MoZn7 (Fm-3m, no. 225) / r²SCAN / E_p,mid/E_p,max of the three principal plasma energies: 1 / solar absorptance of a flat surface: 44 % / luminous transmittance in daylight (10 nm film): 20 % / plasmonic FOM (−Re ε/Im ε) at 532 nm: 0.00 / reflectance (532 nm): 51 % / polarization-dependent reflectance difference (532 nm): 0 points
spinel CdIn2O4 (Fd-3m), temperature: 300, mass of: Cd, mass: 65.4 / Boltzmann equation in r2SCAN, with Cd's mass set to 65.4 / relative coherence contribution to the lattice thermal conductivity at room temperature (BTE, r2SCAN, one element's mass changed): 2.39 % / four-phonon contribution to the total scattering rate of heat-carrying phonons at room temperature with one element's mass modified (BTE, r2SCAN): 5.6 % / phonon mean free path at 50% cumulative lattice thermal conductivity at room temperature (BTE, r2SCAN, one element's mass changed): 178.1 nm / lattice thermal conductivity along the a axis at room temperature from the Boltzmann transport equation in r2SCAN with the atomic mass of one element changed: 18.39 W/(m·K) / r2SCAN lattice thermal conductivity κ_lat in the b direction at room temperature from the Boltzmann transport equation with one element's mass altered: 18.39 W/(m·K) / lattice thermal conductivity along the c axis at room temperature (BTE, r2SCAN, one element's mass modified): 18.39 W/(m·K)
Sr5Sn3 (I4/mcm) / r²SCAN / formation energy from the elements: -0.8 eV/atom
Ag2MoO4 (Fd-3m), (100) surface / r2SCAN+rVV10 / specific surface energy: 0.7 J/m2
(212) V12CrSi3 surface (Pmmm, no. 47) / r²SCAN / specific surface energy: 2.6 J/m2
(22-1) CaCd2Te3 surface (Cc, no. 9) / r2SCAN+rVV10 / specific surface energy: 0.4 J/m2
Ti2ZnGe3 (Amm2, no. 38) / r2SCAN, harmonic / lowest zone-centre optical mode frequency calculated with r2SCAN (negative if imaginary): 89 1/cm / r2SCAN wavenumber of the highest optical mode at Γ excluding the non-analytical term: 310 1/cm / softest cell-doubling zone-boundary phonon in r2SCAN (imaginary frequencies given as negative): 59 1/cm / r2SCAN most negative phonon frequency (0 if no imaginary modes): 0 1/cm / highest phonon frequency calculated with r2SCAN: 315 1/cm / first moment of the normalized r2SCAN phonon density of states: 181 1/cm
MnNi7As2 (I4/mmm, no. 139) / r²SCAN / formation energy from the elements: -0.2 eV/atom
ScHf3Si4 (Pm, no. 6) / r²SCAN / resistivity ρ at 300 K: 33 μΩ·cm
(102) ErZnAsO surface (P4/nmm, no. 129) / r2SCAN+rVV10 (remark: 4f levels left out) / VBM depth below vacuum: 3.9 eV
BaTi2Nb2O6 (I4/mmm, no. 139) / r²SCAN / formation energy from the elements: -2.9 eV/atom
epsilon1-Cu3Ge (Pmmn, no. 59) / r2SCAN, from the optical spectrum / ω_p,intra: 7.06 eV
alpha-Mg2SiO4 / r²SCAN / shear modulus μ: 84 GPa / elastic modulus: 208 GPa; vs experimental value: shear modulus = 81.1 GPa (295 K, Voigt-Reuss-Hill average of measured elastic constants), Young's modulus = 198 GPa (296 K, from the bulk modulus and Poisson's ratio measured by Chung)
LuInO3 (R-3, no. 148) / r²SCAN / volume per atom: 13 Å³ per atom
(010) Mn3Fe surface (Immm, no. 71) / r2SCAN+rVV10 / specific surface energy: 2.4 J/m2
(0001) Ba2NiZn surface (R3m, no. 160) / r2SCAN+rVV10 / specific surface energy: 0.3 J/m2